DFT results

Within DFT (r2SCAN), PdCoAl4 (R-3m) (10 GPa) is found to have a volume of 15 Å³/atom.

Within GFN1-xTB (tight binding), GaAl2P3 (Cmc21) (ordering with Cmc21 symmetry, 44% of pairs unlike) is found to have a volume of 22 Å³/atom.

Within DFT-PBEsol, Ag3AsS3 (R3c) is found to have a volume of 20 Å³/atom. Experimentally, Ag3AsS3 (R3c) has a volume of 20.98 Å³/atom (diffraction).

Ca3CSe (Pm-3m) was studied in DFT (LDA), where its volume equals 22 Å³/atom.

GeSi11 (P-4m2) (under biaxial strain of +3.6% in the (001) plane) was studied in PET-OMat-S (machine-learned potential), where its volume equals 22 Å³/atom.

WZ AlAs (under biaxial strain of +3% in the (0001) plane) was studied in rev-vdW-DF2, where its volume equals 25 Å³/atom. In the lab, unstrained AlAs (F-43m) shows a volume of 22.67 Å³/atom (diffraction).

alpha-quartz SiO2 (P3221) was studied in vdW-DF-C09, where its volume equals 12 Å³/atom. In the lab, it shows a volume of 12.58 Å³/atom (diffraction).

InScO3 (C2/m) was studied in DFT-PBEsol, where its volume equals 13 Å³/atom.